DFT results

| Formula | Symmetry | Functional | Computed lowest direct bandgap [eV] | experiment |
|---|---|---|---|---|
| Al₃GaN₄ | Pm3̄m | HSE06@PBE | 3.213 | Al0.75Ga0.25N (alloy, wurtzite, P63mc): band gap 5.25 eV (film, 300 K, deep-UV photoluminescence) |